Crystal  Symmetry  System  Theory  Remark  Result  expt.
Be16PO15  Cm  -  HSE06 hybrid DFT  -  theoretical widest band gap in the vicinity of the Fermi level 4.309 eV; theoretical HOMO-LUMO gap 1.851 eV; maximum spin magnetic moment on a single atom 0.310 Bohr magnetons  -
Mg3ZnO4  R3m  silver dopant on a magnesium site (site 2 of 6), 16.7% Ag  HSE06 hybrid DFT  doubtful  theoretical widest band gap in the vicinity of the Fermi level 1.771 eV  -
Li4Ca2MgSi2N6  C2/m  -  HSE06 hybrid DFT  -  theoretical widest band gap in the vicinity of the Fermi level 4.590 eV; theoretical HOMO-LUMO gap 4.590 eV  -
GeSi4C4Sn  I-4  neutral antisite silicon on the tin sublattice, 40-atom cell  HISS  -  theoretical widest band gap in the vicinity of the Fermi level 2.081 eV; theoretical HOMO-LUMO gap 2.081 eV  -
BaAgSb  P-6m2  tin dopant on an antimony site (site 2 of 2), 1 in 12  HSE06 hybrid DFT  -  theoretical widest band gap in the vicinity of the Fermi level 0.362 eV; theoretical HOMO-LUMO gap 0.000 eV  -
potassium trichloride  P-1  -  r2SCAN meta-GGA  -  theoretical widest band gap in the vicinity of the Fermi level 2.689 eV; theoretical HOMO-LUMO gap 2.689 eV  -
Cd2HgSeTe2  Cmc2_1  bismuth dopant on a selenium site, 1 in 6  HLE16  -  theoretical widest band gap in the vicinity of the Fermi level 0.577 eV; theoretical HOMO-LUMO gap 0.000 eV  -
Bi3InS6  Cm  selenium dopant on a sulfur site (site 3 of 6), 1 in 18  HSE06+D3(BJ)  -  theoretical widest band gap in the vicinity of the Fermi level 1.431 eV; theoretical HOMO-LUMO gap 1.431 eV  -
K2CdTiO4  I-4  Zr substituting for Ti, 1 in 4  HSE06 hybrid DFT  -  theoretical widest band gap in the vicinity of the Fermi level 4.398 eV; theoretical HOMO-LUMO gap 4.398 eV  -
K2Se5  C2/m  neutral K vacancy, 28-atom cell  DFT (PBEsol)  -  theoretical widest band gap in the vicinity of the Fermi level 0.584 eV; theoretical HOMO-LUMO gap 0.000 eV  -
CrMnO4  Cmcm  In substituting for Cr, 1 in 6  HSE06 hybrid DFT  not the ground state; doubtful: the cell isn't fully relaxed  theoretical widest band gap in the vicinity of the Fermi level 1.570 eV; theoretical HOMO-LUMO gap 1.570 eV; total magnetization of the cell 27 Bohr magnetons; maximum spin magnetic moment on a single atom 4.275 Bohr magnetons  -
trirutile magnesium tantalate  -  -  mBEEF  -  theoretical widest band gap in the vicinity of the Fermi level 3.260 eV; theoretical HOMO-LUMO gap 3.260 eV  optical gap = 4.28 eV (at an unstated temperature, from the absorption edge in transmission, on a single crystal)
magnesium telluride  F-43m  tin dopant on a magnesium site, 1 in 27  mTASK  -  theoretical widest band gap in the vicinity of the Fermi level 2.681 eV; theoretical HOMO-LUMO gap 2.681 eV  undoped MgTe (F-43m): band gap = 3.6 eV
Sr2CuInO3S  P4/nmm  -  r²SCAN-L  -  theoretical widest band gap in the vicinity of the Fermi level 1.001 eV; theoretical HOMO-LUMO gap 1.001 eV  band gap = 2.29 eV (powder, diffuse reflectance)
BaPd2S4  P21/m  -  HSE06 hybrid DFT  -  theoretical widest band gap in the vicinity of the Fermi level 1.847 eV; theoretical HOMO-LUMO gap 1.847 eV  -
Ba2MgB2O6  R-3m  -  HSE06@PBE  -  theoretical widest band gap in the vicinity of the Fermi level 6.793 eV; theoretical HOMO-LUMO gap 6.793 eV  -
Ga6P3As2Sb  Pmm2  neutral antisite antimony on the phosphorus sublattice (site 2 of 3), 24-atom cell  DD-PBE0  -  theoretical widest band gap in the vicinity of the Fermi level 1.023 eV; theoretical HOMO-LUMO gap 1.023 eV  -
CaGa4O7  C2/c  -  M06-2X  -  theoretical widest band gap in the vicinity of the Fermi level 7.695 eV; theoretical HOMO-LUMO gap 7.695 eV  -
In4Ga4Se7Te  Pm  lead dopant on an indium site (site 1 of 4), 12.5% Pb  r²SCANh  -  theoretical widest band gap in the vicinity of the Fermi level 0.226 eV; theoretical HOMO-LUMO gap 0.000 eV  -
YTl2InBr6  R3  Cd substituting for Tl (site 2 of 2), 1 in 6  HSE06 hybrid DFT  -  theoretical widest band gap in the vicinity of the Fermi level 1.543 eV; theoretical HOMO-LUMO gap 1.034 eV; total magnetization of the cell 1 Bohr magnetons; maximum spin magnetic moment on a single atom 0.364 Bohr magnetons  -
MgH4O2I2  C2/m  tellurium dopant on an iodine site, 1 in 6  DD-r²SCANH  doubtful  theoretical widest band gap in the vicinity of the Fermi level 2.971 eV  -
MnN4H8Cl2  C2/m  C substituting for N, 1 in 12  r²SCANh  -  theoretical widest band gap in the vicinity of the Fermi level 2.271 eV; theoretical HOMO-LUMO gap 2.271 eV; total magnetization of the cell 14 Bohr magnetons; maximum spin magnetic moment on a single atom 4.496 Bohr magnetons  -
2H-silver aluminate  -  platinum dopant on an aluminum site, 12.5% Pt  DFT (PBEsol)  -  theoretical widest band gap in the vicinity of the Fermi level 1.120 eV; theoretical HOMO-LUMO gap 0.000 eV  AgAlO2 (Pna21): optical gap = 2.8 eV (give or take 0.1, at an unstated temperature, by diffuse reflectance, on a powder)
NaNb3O8  Ibam  Ti substituting for Nb (8-fold site), 1 in 6  HSE06 hybrid DFT  -  theoretical widest band gap in the vicinity of the Fermi level 3.096 eV; theoretical HOMO-LUMO gap 0.000 eV; total magnetization of the cell 1 Bohr magnetons; maximum spin magnetic moment on a single atom 0.108 Bohr magnetons  -